First-principles data

| compound | symmetry | system | functional | remark | result | measured |
|---|---|---|---|---|---|---|
| Hf2N | P42/mnm, #136 | +2.4% biaxial strain in the (001) plane | GGA-PBEsol | without LO-TO splitting | highest Γ-point phonon frequency 560 cm^-1 | - |
| Ba2HfS4 | I4/mmm, #139 | - | GGA-PBE | - | atomic volume 28 Å^3/atom | - |
| MgPbZnS3 | P3m1, #156 | - | PW91 | - | directionally averaged hole effective mass (harmonic mean) 0.401 m0 | - |
| CsGeI2Br | Pmmm, #47 | +2% biaxial strain in the (001) plane | r2SCAN meta-GGA | - | directionally averaged hole effective mass (harmonic mean) 0.381 m0; strain energy per atom 3.958 meV per atom; mean in-plane stress σ_∥ (positive = tensile) 0.802 GPa | - |
| LiTaO3 | P4/mbm, #127 | - | HSE06@PBE | - | calculated direct gap E_g,dir 4.554 eV | LiTaO3 (R3c): smallest direct gap = 4.9 eV (298 K) |
| NaLiMg2F6 | Amm2, #38 | at 2.5 GPa | DFT-LDA | - | directionally averaged hole effective mass (harmonic mean) 2.137 m0 | - |
| Pb2SSe | P4/mmm, #123 | +3% uniaxial strain along [001] | WC | - | atomic volume 28 Å^3/atom | - |
| W3MoO12 | I4mm | -2.4% uniaxial strain along [110] | r2SCAN meta-GGA | - | atomic volume 14 Å^3/atom | - |
| Ni3CoAl6 | P3m1, #156 | on the lattice of Ru3CoAl6 | DFT-LDA | - | mean density of states in a window of roughly ±0.2 eV centred on E_F 0.416 states/eV per atom | - |
| FeCo2Pt | Pmm2, #25 | +1.6% uniaxial strain along [010] | PET-OMat-S (machine-learned potential) | - | strain energy per atom 2.571 meV per atom; σ_uniaxial (tensile > 0) 4.091 GPa | - |
| Li2AuGa | F-43m | at 10 GPa | r2SCAN meta-GGA | - | mean density of states in a window of roughly ±0.2 eV centred on E_F 0.259 states/eV per atom; mean magnitude of the group velocity on the Fermi surface 11.46 10⁵ m/s | - |
| VSnPtSe6 | P3m1, #156 | - | HSEsol | - | largest local spin magnetic moment μ_spin 1.889 μB | - |
| Rb4PCl | P-6m2, #187 | - | PET-MAD-S 1.6 (machine-learned potential) | without LO-TO splitting | highest Γ-point phonon frequency 167 cm^-1 | - |
| NaCuNb2O6 | R3, #146 | - | SevenNet-l3i5 (machine-learned potential) | - | K_0 132 GPa | - |
| ZnS | P63/mmc | started as P63/mmc | PBE+D3(BJ) | - | ΔE_f -0.6 eV atom⁻¹ | ZnS (F-43m): formation enthalpy = -205.98 kJ/mol (298 K, more stable of two crystalline forms) |
| rock-salt GeTe | - | - | SevenNet-0 (machine-learned potential) | - | Voigt–Reuss–Hill shear modulus 35.97 GPa; aggregate Young's modulus Y (VRH) 89.78 GPa; elastic stiffness constant C11 169.4 GPa; elastic stiffness constant C12 4.29 GPa; elastic stiffness constant C44 19.04 GPa | GeTe (R3m): shear modulus = 20 GPa (resonant ultrasound spectroscopy at room temperature), Young's modulus = 50.9 GPa (resonant ultrasound spectroscopy at room temperature) |